First-principles data

compound  symmetry  method  theoretical minimum direct energy gap [eV]  measured
MgZnO₂  P3m1, #156  hybrid DFT (HSE06)  3.347  MgZnO2 (alloy, P63mc): band gap = 4.5 eV (film)